First-principles data

| formula | space group | method | remark | formation energy [eV per atom] | measured |
|---|---|---|---|---|---|
| Tl$_2$SeBr$_6$ | I4/m | r2SCAN | - | -0.68 | - |
| BaLaCuO$_4$ | I4mm | RPA@r²SCAN | - | -2.36 | - |
| Mg2AuGaS4 | I-42m | PET-MAD-S 1.6 (machine-learned potential) | - | -1.07 | - |
| Po$_3$TeCl$_4$ | Cm | LDA | doubtful: it relaxed to a cell whose proportions differ from the given one's by over 8% | -0.52 | - |
| MnBeGeSiAs$_4$ | I$\bar{4}$ | BEEF-vdW | - | -0.06 | - |
| Hg$_2$Zn$_4$S$_3$Se$_3$ | P3m1 | SevenNet-0 (machine-learned potential) | - | -0.53 | - |
| AlIn3S6 | Cm | HSE06 | - | -0.79 | - |
| Pt4AuCu | P4/mmm | vdW-DF2 | doubtful: it includes the strain energy of another functional's geometry | 0.14 | - |
| Ga2AsPSe6Te2 | P1 | PBEsol | - | -0.16 | - |
| HfSiO4 | I41/amd | r²SCAN+D3(BJ)-ATM | - | -3.48 | formation enthalpy = -2050 kJ/mol (powder, 298 K, drop solution calorimetry) |
| V$_2$CoC | R3m | PBEsol | - | -0.30 | - |
| BaMgSbF | P4/nmm | PET-MAD-S 1.6+D3(BJ) (machine-learned potential) | - | -2.26 | - |
| Pb2Ge3Si3 | Amm2 | r2SCAN | - | 0.25 | - |
| bismuth oxysulfide (Bi$_2$O$_2$S) | Pnnm | r2SCAN | - | -1.05 | - |
| Cs$_2$CoS$_2$F | P$\bar{3}$m1 | HSE06 | - | -1.28 | - |
| CoNi$_2$Ga | P4/mmm | LAK | doubtful: it includes the strain energy of another functional's geometry | -0.14 | - |
| AuIn2 | I4/mcm | r²SCAN+SOC | - | -0.19 | AuIn2 (Fm-3m): formation enthalpy = -18 kcal/mol (298.15 K) |
| W$_2$IrPt | Pmm2 | PBEsol | - | -0.31 | - |
| MoNi5 | Cmmm | MACE-MPA-0 (machine-learned potential) | - | -0.05 | - |
| ZrNbTi$_2$N$_4$ | Pmm2 | PET-OMat-S (machine-learned potential) | - | -1.52 | - |
| AgCuIn$_2$S$_4$ | I$\bar{4}$ | HSE06 | - | -0.60 | - |
| V$_2$W$_3$CN$_4$ | P3m1 | HSE06 | doubtful: it includes the strain energy of another functional's geometry | -0.62 | - |
| Cs$_2$La$_2$ZnCdS$_6$ | Amm2 | PET-OMat-S+D3(BJ) (machine-learned potential) | - | -1.60 | - |
| Ag$_6$TeSe$_6$ | R$\bar{3}$m | HSE06 | - | -0.04 | - |
| Nb$_3$Pd$_2$ | I4/mmm | PET-OMat-S (machine-learned potential) | - | -0.23 | - |
| monoclinic Nb6C5 | C2/m | PET-OMAD-S (machine-learned potential) | - | -0.70 | - |
| InGaPAs | R3m | PET-MAD-S 1.6 (machine-learned potential) | - | -0.39 | - |
| GaIn$_4$As$_3$Sb$_2$ | R3m | LAK | doubtful: it includes the strain energy of another functional's geometry | -0.36 | - |
| HgPb2Cl4 | C2/m | vdW-DF3-opt2 | - | -1.06 | - |
| A15 trivanadium silicide | Pm$\bar{3}$n | HSE06 | - | -0.56 | formation enthalpy = -154.9 kJ/mol (cubic) |
| InGa3N3As | Cm | r²SCAN+SOC | - | -0.14 | - |
| Ru4Ni3PdP4 | P-43m | LAK | doubtful: it includes the strain energy of another functional's geometry | -0.52 | - |